First-principles data

- cubic Al₂Y in Fd3̄m, cubic: rSCAN (remark: doubtful: it includes the strain energy of another functional's geometry) ΔHf -0.61 eV per atom; vs observed: formation enthalpy -160.4 kJ/mol (Calvet calorimetry)
- orthorhombic Cu₂LiF₅ in Cmcm, orthorhombic: r2SCAN maximum local spin moment 0.782 Bohr magnetons
- HfPtS4 in P2/m, +2.4% biaxial strain in the (100) plane: PBE+D3(BJ) (remark: without LO-TO splitting) ω_max(Γ) 337 1/cm
- MgGeN2 in P3m1: PET-MAD-S 1.6 (machine-learned potential) volume per atom 12.0 Å³/atom
- monoclinic Mo₄W₃Al in P2, monoclinic, +3.6% shear strain between [010] and [100]: PBEsol near-Fermi-level density of states (DOS, window half-width ≈ 0.2 eV) 0.558 states/eV per atom, strain energy 6.656 meV atom⁻¹, σ_shear 3.867 GPa
- tetragonal CSi₃ in P4̄m2, tetragonal: LDA DOS(EF) 0.108 states/eV per atom
- Ta2HfC3 in I4/mmm: AM05 (remark: doubtful: it includes the strain energy of another functional's geometry) ΔHf -0.82 eV per atom
- monoclinic Bi₂NbTa in Cm, monoclinic: PET-OMat-S (machine-learned potential) incompressibility 110 GPa